Calculations on Bi4O9B2 (P2_1/c, monoclinic) with HSE06+D3 yield an optical permittivity ε_opt of 4.78.
Calculations on CdNa2Ge2Se6 (Cc, monoclinic) with LDA yield an E_form of -0.56 eV atom⁻¹.
In experiments on V4Ba2Te3O18 (C2/c), the volume is 15.09 Å³/atom (293 K, diffraction). Calculations on V4Ba2Te3O18 (C2/c, monoclinic) with B3LYP (remark: it relaxed far from the starting structure) yield a mean atomic volume of 16.8 Å³ per atom.
Calculations on YbKSiS4 (P2_1, monoclinic) with r²SCAN yield a calculated smallest direct band-gap energy Eg,dir of 0.26 eV.
Calculations on columbite Nb2CoO6 with HSE06 yield a magnetization M of 0.33 μB per atom.
In the lab, Ti2MgO5 (Cmcm) shows a band gap of 3.6 eV (298 K). Calculations on karrooite (Ti2MgO5) (Cmcm, orthorhombic) (r²SCAN-relaxed geometry) with HSE06 with spin-orbit coupling yield a calculated Eg of 4.48 eV.
Experimentally, CuLaOSe (P4/nmm) has a = 4.067, c = 8.797 Å (powder, X-ray diffraction). Calculations on CuLaOSe (P4/nmm, tetragonal) with HSEsol yield an a of 4.020 Å and a c lattice constant of 8.712 Å.
Experiment gives PbF2 (Fm-3m) a formation enthalpy of -675.99 kJ/mol (beta, 298.15 K). With HSE06, corrected for spin-orbit coupling, we obtain for β-PbF2 an E_form of -2.27 eV atom⁻¹.